How well do first-principles methods describe C10H12CdN4O4 (P-1)?

Volume: calculated: r²SCAN+rVV10 10.11 Å³/atom | experiment: 10.88 Å³/atom (298 K, diffraction)